CdI$_4$Pb (P3m1) | PBE+D3(BJ) | formation energy: -0.90 eV per atom
BaO2 (Cmmm) | DFT (PBE) (remark: doubtful: it relaxed to a cell whose proportions differ from the given one's by over 8%) | formation energy: -1.81 eV per atom; vs lab value: BaO2 (I4/mmm): formation enthalpy = -636.4 kJ/mol (298 K)
B$_6$N$_5$Sb (Amm2) | PET-OMAD-S (machine-learned potential) (remark: doubtful: it includes the strain energy of another functional's geometry) | formation energy: -0.35 eV per atom
C$_2$HfSi (P6$_3$mc) | DFT (PBE) | formation energy: -0.07 eV per atom
Au$_7$Mo (Fm$\bar{3}$m) | DFT (PBEsol) | formation energy: 0.25 eV per atom
AlGaInSb$_3$ (Imm2) | SCAN (remark: doubtful: it includes the strain energy of another functional's geometry) | formation energy: -0.17 eV per atom
Hf$_2$N$_6$NbTi$_3$ (Cm) | r2SCAN meta-GGA | formation energy: -1.79 eV per atom
WB2 (R-3m) | revPBE (remark: doubtful: it includes the strain energy of another functional's geometry) | formation energy: -0.32 eV per atom
monoclinic triiron tetraselenide, ferromagnetic order | DFT (PBE) | formation energy: -0.22 eV per atom; vs lab value: Fe3Se4 (C2/m): formation enthalpy = -235 kJ/mol (give or take 0.044, at 298 K)
WMoS3Se (P3m1) | PBE+D3(BJ) | formation energy: -0.88 eV per atom
HfO$_6$RuSr$_2$ (I4/m) | AM05 | formation energy: -2.69 eV per atom
Bi$_2$Sr$_2$Zn (Ibam) | PET-OMat-S (machine-learned potential) | formation energy: -0.68 eV per atom
yttrium orthoniobate (P2/c) | DFT-LDA (remark: doubtful: it includes the strain energy of another functional's geometry) | formation energy: -3.57 eV per atom
As4OSe4Te (Cm) | PBE+D3(BJ) | formation energy: -0.18 eV per atom
Ca2GaSi (Amm2) | rev-vdW-DF2 | formation energy: -0.54 eV per atom
cadmium sulphite (P2$_1$/m) | DFT-LDA (remark: doubtful: it includes the strain energy of another functional's geometry) | formation energy: -1.50 eV per atom